Computed values

At the DFT-PBEsol level, AlBiO₃ in P6₃/mmc shows a volume of 12.8 Å³/atom.
At the DFT-PBE level, Nb₄Ru in I4/mmm (at p = 3 GPa) shows a density of states within about 0.2 eV of the Fermi level of 1.100 states/eV per atom.
At the DFT-PBE level, C₂Co₁₃Tb₂Y in P6/mmm shows a volume of 12.6 Å³/atom.
According to DFT-PBE, Mo6CoIr in Pm-3 (+0.75% biaxial strain in the (111) plane) has a net magnetic moment of 0.24 μB/atom.
According to DFT-PBEsol, AlGa₃N₂P₂ in Cm has a volume of 15.5 Å³/atom.
According to PBE+D3(BJ), AlB3P4 in Imm2 has a density of 2.267 g/cm³, a mean distance to the nearest neighbour of 1.910 Å, a lattice constant a of 3.336 Å, a lattice constant b of 13.47 Å, a lattice constant c of 5.977 Å and a mean distance from the P site to its first shell of neighbours of 1.911 Å.
At the RPBE level, CMn₃Sn in Pm3̄m shows a density of states within about 0.2 eV of the Fermi level of 0.722 states/eV per atom, a spin polarisation near the Fermi level of -38.99 % and a largest spin moment on one atom of 1.037 μB. When CMn3Sn (Pm-3m) is measured, the ordered moment is 2.4 μB (cubic antiperovskite, powder, for Mn, neutron diffraction).
According to DFT-PBEsol, Al₂LaO₆Y in R32 has a formation energy of -3.37 eV/atom.
According to DFT-r2SCAN, MgO₂Sn in P3m1 (remark: doubtful: it includes the strain energy of another functional's geometry) has a formation energy of -1.85 eV/atom.
According to optB88-vdW, TaTiC2 in P4/mmm has an elastic Debye temperature of 697.2 K.
At the PET-MAD-S 1.6 (machine-learned potential) level, NiAs-type molybdenum mononitride in P6₃/mmc ([0001] axis strained uniaxially by +2.4%) shows a volume of 10.1 Å³/atom. In experiments on unstrained MoN (P63mc), the volume is 10.01 Å³/atom (diffraction).
According to DFT-PBE, As₇GaIn₆ in R3m has a volume of 28.8 Å³/atom.